formula	space group	system	method	result	observed
SrZnGaSi5As2	P-3m1	temperature: 300	r2SCAN	c-axis lattice thermal conductivity at 300 K from the Boltzmann transport equation with r2SCAN 2.63 W/(m·K)	-
Nb2O3F3	I213	-	r2SCAN+rVV10	max. eigenvalue of the ωp tensor 2.25 eV	-
Cs2RbHf3Ge3SbO16	Cm	gap: HSE06, wavelength: 589, thickness: 500	an independent-particle absorption spectrum (r2SCAN, shifted to HSE06's gap)	computed energy of the absorption threshold above the fundamental gap 0.07 eV; optical constant n at 589 nm 1.64; birefringence (λ = 589 nm) 0.009	-
ZnHf2Zr3Ta2O16	P21	-	r2SCAN	bulk modulus B 224 GPa	-
NaLaRh2O6	Pmn21	(010) surface	r2SCAN	E_surf 1.23 J/m^2	-
Pt5Ga3 (100) surface	Cmmm	-	r2SCAN	E_surf 1.37 J/m^2	-
MgAl2Si3O10	P-1	-	r2SCAN	G 129 GPa; Young modulus 313 GPa	-
SrN2	I4/mmm	-	r2SCAN, at 300 K with vibrations	r2SCAN volume at 300 K including vibrational effects 15.74 Å3/atom	-
TlAlSe2	I4/mcm	-	r2SCAN+rVV10	volume 25.9 Å3/atom	-
Ta3V3C	Fd-3m	-	r2SCAN, at 300 K with vibrations	r2SCAN volume at 300 K including vibrational effects 14.32 Å3/atom	-
Cu11V6O26	P-1	-	r2SCAN+U	net spin moment 0.00 μB/atom	-
Zn4Al2Te5	I41/amd	-	r2SCAN+rVV10	G 24 GPa; Young modulus 62 GPa	-
ScSnTe	P4/nmm	-	r2SCAN	bulk modulus B 63 GPa	-
CaYAs2	R-3m	spin-orbit: if heavy	r2SCAN with the coupling to phonons	Sommerfeld constant from r2SCAN with any spin-orbit coupling correction included 8.41 mJ/(mol K²)	-
Sc3Se2S2 (31-1) surface	C2/m	-	r2SCAN	E_surf 0.51 J/m^2	-
InPS4	I-4	-	r2SCAN	computed band gap Eg 2.87 eV	band gap = 3.44 eV